{"compound": "oxygen-substituted layered hexagonal AlN, held flat, with O on 6.25% of anion sites and charge-compensating vacancies on 2.08% of cation sites", "system": "clamped to the wurtzite phase's (0001) plane at -3% biaxial strain, Al47N45O3 cell", "method": "LDA", "remark": "not checked against measurements", "lattice constant a [Å]": 2.997, "lattice constant c [Å]": 4.510}
{"compound": "rock salt AlN with B on 8.33% of the cation sites and La on 8.33% of the cation sites", "system": "stress-free, one quasi-random Al40B4La4N48 cell", "method": "r²SCAN+rVV10", "remark": "not checked against measurements", "lattice constant a [Å]": 4.216}
{"compound": "zinc blende AlN with Li on 8.33% of the cation sites and Ta on 8.33% of the cation sites", "system": "stress-free, one quasi-random Al40Li4Ta4N48 cell", "method": "r²SCAN+rVV10", "remark": "not checked against measurements", "lattice constant a [Å]": 4.417}
{"compound": "polar orthorhombic (Pca21) HfO2 with La on 6.25% of the cation sites and compensating vacancies on 1.56% of the O sites", "system": "(001) film at 0% biaxial strain, one quasi-random Hf30La2O63 cell", "method": "r²SCAN+rVV10", "remark": "not checked against measurements", "lattice constant a [Å]": 5.263, "lattice constant b [Å]": 5.043, "lattice constant c [Å]": 5.091}
{"compound": "cation–anion codoped Pca2₁ ZrO2 (Y on 3.12% of cation sites, Cl on 1.56% of anion sites)", "system": "fully relaxed, single Zr31YO63Cl SQS", "method": "LDA", "remark": "not checked against measurements", "lattice constant a [Å]": 5.236, "lattice constant b [Å]": 5.041, "lattice constant c [Å]": 5.048}
{"compound": "GaN, layered hexagonal, buckling suppressed by constraint, cation-site dopants Zn (8.33%) and Hf (8.33%)", "system": "0% biaxial strain relative to the wurtzite phase's (0001) plane, one Ga40Zn4Hf4N48 SQS cell", "method": "r2SCAN", "remark": "not checked against measurements", "lattice constant a [Å]": 3.227, "lattice constant c [Å]": 5.057}
{"compound": "periodic (111) heterostructure of alternating CaTiO3 and CaHfO3 perovskite layers", "system": "2/2 SL, zero-stress cell, space group 7 (Pc), pseudocubic frame, a ≤ b ≤ c", "method": "PBEsol", "remark": "not checked against measurements", "lattice constant a [Å]": 3.883, "lattice constant b [Å]": 3.897, "lattice constant c [Å]": 3.897, "volume per formula unit [Å³]": 58.95, "mean bond angle at the anions that join octahedra [degrees]": 149.4, "largest deviation of a cell angle from 90° [degrees]": 1.6}
{"compound": "(Li, Al)-codoped ZnO in the rocksalt structure (4.17% and 4.17% of cation sites, respectively)", "system": "fully relaxed, single Zn44Li2Al2O48 SQS", "method": "r2SCAN", "remark": "not checked against measurements", "lattice constant a [Å]": 4.251}
{"compound": "polar orthorhombic (Pca21) ZrO2 with N on 3.12% of the anion sites and Cl on 3.12% of the anion sites", "system": "stress-free, Zr32O60N2Cl2 cell", "method": "PBEsol", "remark": "not checked against measurements", "lattice constant a [Å]": 5.287, "lattice constant b [Å]": 5.085, "lattice constant c [Å]": 5.099}
{"compound": "Ca/Si co-doped zinc-blende Al0.67Sc0.33N (8.33% Ca and 8.33% Si, as fractions of cation sites)", "system": "fully relaxed, single Al24Sc16Si4Ca4N48 SQS", "method": "LDA", "remark": "not checked against measurements", "lattice constant a [Å]": 4.541}
{"compound": "(Ca, Sn)-codoped GaN in the rocksalt structure (12.5% and 12.5% of cation sites, respectively)", "system": "fully relaxed, single Ga36Ca6Sn6N48 SQS", "method": "LDA", "remark": "not checked against measurements", "lattice constant a [Å]": 4.387}
{"compound": "periodic (001) heterostructure of alternating SrTiO3 and SrHfO3 perovskite layers", "system": "1/3 cation-layer sequence, fully relaxed, Pc symmetry, pseudocubic axes ordered a ≤ b", "method": "LDA", "remark": "not checked against measurements", "lattice constant a [Å]": 4.005, "lattice constant b [Å]": 4.005, "lattice constant c [Å]": 3.987, "volume per formula unit [Å³]": 63.94, "mean bond angle at the anions that join octahedra [degrees]": 158.3, "largest deviation of a cell angle from 90° [degrees]": 0.1}
{"compound": "Ca-Ti co-doped wurtzite GaN with 8.33% Ca and 8.33% Ti on the cation sites", "system": "(0001) thin film under 0% biaxial strain, one quasirandom Ga40Ca4Ti4N48 supercell", "method": "LDA", "remark": "not checked against measurements", "lattice constant a [Å]": 3.212, "lattice constant c [Å]": 5.162}
{"compound": "layered hexagonal (held flat) ZnO with S on 8.33% of the anion sites", "system": "supercell of Zn48O44S4, σ_ij = 0 for all components", "method": "r²SCAN+rVV10", "remark": "not checked against measurements", "lattice constant a [Å]": 3.445, "lattice constant c [Å]": 4.598}
{"compound": "NiGe", "space_group": "Pnma", "system": "MnP-type structure, axes b < a < c", "experiment": "a = 5.4, b = 3.45, c = 5.85 Å (powder, X-ray diffraction, on the paper's own axes)", "method": "RPBE", "lattice constant a [Å]": 5.435, "lattice constant b [Å]": 3.527, "lattice constant c [Å]": 5.887}
{"compound": "La/Na-substituted SrZrO3 in the perovskite structure (1 Sr-site La and 1 Sr-site Na per 8 f.u.)", "system": "Pm-symmetry configuration, lowest in energy of those found, stress σ = 0, pseudocubic directions with c ≥ b ≥ a", "method": "r²SCAN+rVV10", "remark": "not checked against measurements", "lattice constant a [Å]": 4.089, "lattice constant b [Å]": 4.089, "lattice constant c [Å]": 4.093, "volume per formula unit [Å³]": 68.43, "mean bond angle at the anions that join octahedra [degrees]": 154.3, "largest deviation of a cell angle from 90° [degrees]": 0.6}